formula  space group  case  theory  remark  result  expt.
CoAgGa  P3m1  ISPIN = 1  rSCAN  -  DOS within ~0.4 eV of E<sub>F</sub> 0.850 states/eV per atom; energy relative to the ferromagnetically initialized state 323.2 meV per Co atom  -
Sr3ZrTi2O9  P4/mmm  +2% biaxial strain in the (110) plane  DFT-r2SCAN  -  computed band-gap energy 2.10 eV  -
CdZn<sub>5</sub>STe<sub>5</sub>  P3m1  -  DFT-PBE  -  m<sub>e</sub>* 0.12 m_e  -
Ti4C3  R3m  -1% uniaxial strain along [0001]  DFT-PBEsol  -  average lateral strain 0.163 %  -
HfTa<sub>2</sub>C<sub>3</sub>  C2/m  -  PET-OMat-S (machine-learned potential)  -  lowest zone-center optical phonon frequency (negative if imaginary) 97.71 1/cm  -
SrSb<sub>2</sub>Cr<sub>2</sub>O<sub>8</sub>  R-3  -  DFT-r2SCAN  -  highest spin moment of any atom 2.870 Bohr magnetons  -
YScLa<sub>2</sub>O<sub>6</sub>  P-3m1  -  PBEsol0  -  computed band-gap energy 3.66 eV  -
wurtzite ZnS  -  initialized in the wurtzite phase  PBE+D3(BJ)  doubtful: it includes the strain energy of another functional's geometry  formation energy -0.87 eV atom⁻¹  ZnS (phase not stated): formation enthalpy -205.98 kJ/mol (298.15 K)
Hf<sub>2</sub>ZrTiN<sub>4</sub>  Cm  -3% biaxial strain parallel to (001)  DFT (LDA)  -  DOS within ~0.2 eV of E<sub>F</sub> 0.316 states/eV per atom; strain energy 38.68 meV per atom; half-trace of the in-plane stress tensor (compression negative) -19.78 GPa  -
Bi<sub>2</sub>O<sub>2</sub>Se  I4/mmm  -  MACE-MPA-0 (machine-learned potential)  -  G<sub>Hill</sub> 18.12 GPa; isotropic Young's modulus in the Voigt–Reuss–Hill (VRH) scheme 50.89 GPa; C<sub>11</sub> 149.2 GPa; C<sub>12</sub> 79.08 GPa; C<sub>13</sub> 53.98 GPa; C<sub>33</sub> 129.5 GPa  Young's modulus 59.9 GPa
PdCu<sub>7</sub>In<sub>4</sub>  P-3m1  -  DFT-r2SCAN  -  volume per atom 15.0 Å^3/atom  -
MgAu<sub>3</sub>  Cmmm  -  AM05  doubtful  DOS within ~0.2 eV of E<sub>F</sub> 0.347 states/eV per atom; Fermi-surface average of v<sub>F</sub> 9.376 10⁵ m/s  -
MnCr<sub>2</sub>O<sub>4</sub>  I4<sub>1</sub>md  -  DFT (LDA)  doubtful  m<sub>h</sub>* (harmonic average over directions) 3.275 m_e  -
3R-MoS2  R3m  +2.25% shear strain between [0001] and [11-20]  GFN1-xTB (tight binding)  doubtful: it relaxed to a cell whose proportions differ from the given one's by over 8%  m<sub>e</sub>* 0.79 m_e  MoS2 (P63/mmc): electron mass 0.85 m_e (approximate, electron-doped surface layer, density of order 1e13 cm-2, ARPES)
SrVBi<sub>2</sub>  I4/mmm  -1% biaxial strain parallel to (001)  DFT-PBEsol  -  volume per atom 28.7 Å^3/atom  -
Cu<sub>2</sub>O  Pn-3m  -  DFT (LDA)  -  C<sub>44</sub> 3.29 GPa; VRH Poisson's ratio 0.484; polycrystalline longitudinal elastic wave velocity v<sub>l</sub> 4.846 km/s  C44 10.9 GPa (4 K, ultrasonic pulse echo), Poisson's ratio 0.453 (Cu2O type, 293 K, Hill average from single-crystal elastic constants, ultrasonic pulse), longitudinal speed of sound 4.5 km/s (single crystal)